In₄(P₂S₆)₃ (P2₁/c) / vdW-DF2 / ΔH_f: -0.36 eV atom⁻¹
α-Bi₂O₃, on the r2SCAN structure / GLLB-SC / calculated energy gap: 4.12 eV; vs expt.: band gap 2.8 eV (α, monoclinic)
Cd₄As₂Br₃ (Pa3̄) / PBE+D3 / lattice parameter a: 12.648 Å; vs expt.: a = 12.625 Å (150 K, diffraction)
Ni31Si12 (P321) / vdW-DF2 / net magnetic moment μ: 0.00 Bohr magnetons per atom
1T-TiSe₂ / OFR2 / incompressibility: 32 GPa
Na₂CdSnS₄ (C2), on the r2SCAN+rVV10 structure / B3LYP / calculated energy gap: 3.24 eV
Ag₂MoI₄O₁₄ (C2/c) / vdW-DF-cx / ΔH_f: -0.65 eV atom⁻¹
BaCuSeF (P4/nmm) / SCAN / calculated minimum vertical gap between the valence and conduction bands: 1.67 eV; vs expt.: band gap 3.0 eV (optical measurement)
zinc-blende HgSe (F-43m) / r2SCAN0 / c33: 66.9 GPa / c44: 24.3 GPa / c66: 24.3 GPa; vs expt.: C44 22 GPa (at 300 K, by pulse-echo sound-velocity measurements)
CaO / r2SCAN+rVV10 / incompressibility: 120 GPa; vs expt.: bulk modulus 105.9 GPa (rocksalt)
cubic CsPbCl₃ (Pm3̄m) / LAK / cell volume per atom: 37.3 A^3/atom; vs expt.: volume 35.22 Å³/atom (diffraction)
alpha-CaB₄O₇ / DFT-HSE06 / lattice parameter a: 7.869 Å / b lattice parameter: 9.866 Å / lattice constant c: 14.434 Å / lattice angle β: 120.90 deg